We ran DFT-LDA on alpha-cristobalite GeO2 [P41212] (+1% equibiaxial strain in (110)) and found that its volume is 13.9 Å³ per atom. In experiments on unstrained GeO2 (P42/mnm), the volume is 9.26 Å³/atom (diffraction).

When Ti7Ir [Pm-3] is calculated with LAK, the volume is 17.0 Å³ per atom.

When Nb3V2Ge [Cmmm] is calculated with PET-MAD-S 1.6 (machine-learned potential), the volume is 15.9 Å³ per atom.

When Ba2Sr2Ti2Te7Se [P1] (at 2 GPa) is calculated with MACE-MPA-0+D3(BJ) (machine-learned potential), the volume is 32.4 Å³ per atom.

When BaCu2Te2 [I4/mmm] is calculated with DFT-LDA, the volume is 23.9 Å³ per atom.

We ran PBEsol+D4 on GaAlNP [Pmn21] and found that its volume is 14.9 Å³ per atom.

We ran vdW-DF3-opt1 on Mg5HgS2Se2Te2 [P1] and found that its volume is 27.5 Å³ per atom.

When SrRhSb [P63/mmc] is calculated with DFT (PBEsol), the volume is 25.8 Å³ per atom.

When WMoRuCu [Pmm2] is calculated with SG4, the volume is 14.0 Å³ per atom.

We ran MACE-MPA-0 (machine-learned potential) on LuZnPO [R-3m] (-2.4% uniaxial strain along [1-100]) and found that its volume is 15.8 Å³ per atom.

We ran DFT (PBEsol) on Ba2YAuO6 [Fm-3m] and found that its volume is 14.5 Å³ per atom.

When MgZn2F6 [P-31m] (external pressure of 16 GPa) is calculated with SevenNet-l3i5+D3(BJ) (machine-learned potential), the volume is 10.0 Å³ per atom.

When Be2SrAs2 [P-3m1] is calculated with SOGGA, the volume is 18.6 Å³ per atom.

When AlB2N3 [Imm2] (external pressure of 6 GPa) is calculated with PET-OMAD-S (machine-learned potential), the volume is 7.1 Å³ per atom.

When K6B2AsP3 [P1] is calculated with MACE-MPA-0 (machine-learned potential), the volume is 29.6 Å³ per atom.

When Pt5Ga [P-1] is calculated with HSEsol, the volume is 14.6 Å³ per atom.

We ran DFT (PBEsol) on In2Al3P3Sb2 [R3m] and found that its volume is 25.6 Å³ per atom.

We ran PET-OMAD-S (machine-learned potential) on Sc3C2 [R-3c] and found that its volume is 14.9 Å³ per atom.

We ran r2SCAN meta-GGA on Cs4Zn4As3P [Imm2] and found that its volume is 30.1 Å³ per atom.

When CsNaMg2As2 [P4mm] is calculated with DFT (PBEsol), the volume is 28.3 Å³ per atom.

When C [Fd-3m] (-1.2% equibiaxial strain in (110)) is calculated with CAM-B3LYP, the volume is 5.5 Å³ per atom. As measured, unstrained C (Fd-3m) has a volume of 5.67 Å³/atom (303 K, diffraction).

When Bi4SSeTe4 [Cm] is calculated with PBEsol+D3(BJ), the volume is 29.7 Å³ per atom.

We ran LAK on L12 TiPd3 [Pm-3m] and found that its volume is 15.7 Å³ per atom. Experimentally, it has a volume of 13.94 Å³/atom (diffraction).

We ran r2SCAN+rVV10 on Cu2HgPbS4 [I-42m] (+2% equibiaxial strain in (001)) and found that its volume is 22.1 Å³ per atom.

When MoN2F4 [P-1] is calculated with r2SCAN+rVV10, the volume is 15.7 Å³ per atom.

When Zr6Ta3Ir2Rh [Cmmm] is calculated with r2SCAN meta-GGA, the volume is 19.0 Å³ per atom.

We ran r2SCAN+rVV10 on In5AlAs3Bi3 [P3m1] and found that its volume is 31.8 Å³ per atom.

When AgPd [P4/nmm] (4 + 4 superlattice) is calculated with DFT (PBEsol), the volume is 15.5 Å³ per atom.

When MnPtO4 [I41md] is calculated with r2SCAN meta-GGA (remark: not the ground state), the volume is 10.1 Å³ per atom.

When MoCd4 [Im-3m] is calculated with WC, the volume is 25.7 Å³ per atom.

We ran r2SCAN meta-GGA on Li2CaThTe4 [P2/m] and found that its volume is 30.5 Å³ per atom.

We ran SevenNet-l3i5 (machine-learned potential) on MgCdZnSe3 [Cm] and found that its volume is 26.8 Å³ per atom.